According to GW (G0W0 from PBE), rocksalt strontium sulfide has a computed band gap of 3.88 eV. When it is measured, the band gap is 4.1 eV.
According to r2SCAN, sodium chloride has a mean atomic volume of 21.9 Å^3/atom. Experimentally, it has a volume of 22.43 Å³/atom (diffraction).